Within DFT-r2SCAN, a (11-20) slab of BiAlS2 (R-3m) (5.2 Å thick film) is found to have a surface formation energy of 0.5 J/m2.
Within sX-LDA, a (0 1 0) slab of YbBr2 (ytterbium(II) bromide) (Pnnm) (10.1 Å thick film) (remark: 4f levels left out) is found to have a computed smallest direct gap of 5.119 eV.
Within DFT-r2SCAN, CuLaBaS3 (P21/m) is found to have an average volume per atom of 26 Å3/atom.
Mo substituting for Pt in L12 TiPt3 (Pm-3m) (1 in 24) was studied in DFT-PBEsol (remark: doubtful), where its DOS within ~0.4 eV of EF equals 0.528 states/eV per atom.
Te substituting for Se (next to 2 Sc and 4 Y) in YScSe2 (P4/mmm) (1 in 16) was studied in DFT (LDA), where its DOS within ~0.4 eV of EF equals 0.628 states/eV per atom.
A (1 1 0) slab of GaCoIrSc (F-43m) (8.6 Å thick film) was studied in DFT (LDA), where its DOS within ~0.2 eV of EF equals 0.723 states/eV per atom.
A neutral Nb-on-Ti antisite in Ti3Nb3Ge2Si (P31m) (27-atom cell, from the pure elements) was studied in DFT-HSE06 (remark: doubtful: it includes the strain energy of another functional's geometry), where its defect formation energy equals 0.8 eV.
NiCo7Ti (Imm2) was studied in PBEsol+DMFT, where its computed energy band gap equals 0.0 eV.
Within HSE06+D3(BJ), AsP3 (R3m) is found to have a DOS within ~0.4 eV of EF of 0.103 states/eV per atom.
A (1 0 1) slab of ZnMo2Ti3 (P4/mmm) (12.0 Å thick film) was studied in rMS-RPBEl, where its E_vac − EF equals 3.3 eV.
Co5Fe3 (R-3m) was studied in BEEF-vdW, where its DOS within ~0.4 eV of EF equals 0.996 states/eV per atom, its electron spin polarization in an energy window around EF equals -71.77 % and its maximum local spin moment equals 2.765 μ_B.
Within EAM (force field), NiPt5Fe4 (P4/mmm) is found to have a bulk modulus K of 213 GPa.
Within DFT-HSE06, a (0 1 0) slab of Co4IrRu (Amm2) (7.8 Å thick film) is found to have a computed energy band gap of 0.0 eV.
A (1 0 1) slab of anatase titanium dioxide (I41/amd) (7.0 Å thick film) was studied in r2SCAN+D3(BJ)-ATM, where its ionization energy equals 8.0 eV. When it is measured, the ionisation energy is 8.07 eV ((101) face, photoelectron spectroscopy).
Within DFT (LDA), a (11-20) slab of NiPtHf2Si2 (R3m) (10.4 Å thick film) is found to have an ionization energy of 4.3 eV.
Within SevenNet-0 (machine-learned potential), Sn4Ni3 (R-3m) is found to have an average volume per atom of 19 Å3/atom. As measured, Sn4Ni3 (C2/m) has a volume of 17.86 Å³/atom (diffraction).
Within HSE06+D3(BJ), Te2AsPS (C2/m) is found to have a formation energy from the elements of 0.0 eV atom⁻¹.
The point defect Ca_Mg in SnIn9Mg2 (P4/mmm) (on 1 of 4 sublattice sites) was studied in PET-OMAD-S (machine-learned potential), where its substitution energy equals -1.1 eV.
The point defect Re_Zn in cubic spinel zinc gallate (on 1 of 4 sublattice sites) was studied in r2SCAN+rVV10, where its substitution energy equals 7.4 eV.
A (0 1 0) slab of AuMgSr (Pnma) (4.5 Å thick film) was studied in DFT-r2SCAN, where its surface formation energy equals 0.6 J/m2.
The (001) surface of Pt6Ni2Al (C2/m) (7.7 Å film) was studied in N12, where its DOS within ~0.2 eV of EF equals 1.388 states/eV per atom and its maximum local spin moment equals 0.008 μ_B.
Within DFT-PBEsol, the point defect Te_Se (site 5 of 5) in SnGe5SSe5 (Pm) (on 1 of 10 sublattice sites) (remark: doubtful: it relaxed to a cell whose proportions differ from the given one's by over 8%) is found to have a computed HOMO-LUMO gap of 0.000 eV.
Mg substituting for Ti (site 2 of 2) in Ti4InC2P (P-6m2) (1 in 16) was studied in DFT (LDA), where its DOS within ~0.4 eV of EF equals 0.519 states/eV per atom.
Within HSE06+D3(BJ), BiAgSBr2 (Cmcm) is found to have a computed largest gap near EF of 1.342 eV and a computed HOMO-LUMO gap of 1.342 eV.
Within DFT-r2SCAN, Fe3Ge (Pm-3m) is found to have a bulk modulus K of 165 GPa.
MgHgTe2 (Pmn21) was studied in DFT-r2SCAN, where its computed energy band gap equals 1.0 eV.
Fe3Co2Pt4Ni (Pmm2) was studied in HSE12s, where its net magnetization equals 1.7 μB per atom.
Within r2SCAN+SOC, the point defect Mo_Ru^{0} (8-fold site) in AlCuRu4Mo2 (R-3m) (32-atom supercell, referenced to the pure elements) (remark: doubtful: it includes the strain energy of another functional's geometry) is found to have a defect formation energy of 0.8 eV.
Within DFT-PBEsol, Mg substituting for Ti in ilmenite-type ZnTiO3 (R-3) (1 in 8) (remark: doubtful: the moment doesn't fit the electron count, so bands are partly filled on this k-mesh) is found to have a total magnetization of the cell of 1.716 μ_B and a maximum local spin moment of 0.157 μ_B.
The point defect Vac_W^{0} (next to 4 Mo, 4 Ni and 4 W) in Ni2Mo3W3 (P4mm) (32-site supercell) was studied in r2SCAN+rVV10, where its DOS within ~0.4 eV of EF equals 0.864 states/eV per atom.
The point defect Vac_Pt^{0} (site 1 of 3) in Ga3Pt4Sr2Sb (P-4m2) (30-atom supercell, referenced to the pure elements) was studied in DFT-PBEsol, where its defect formation energy equals 1.2 eV.
A (1 1 0) slab of NiPd5 (P4/mmm) (3.8 Å thick film) was studied in HISS (remark: doubtful), where its DOS within ~0.2 eV of EF equals 0.192 states/eV per atom and its electron spin polarization in an energy window around EF equals -24.37 %.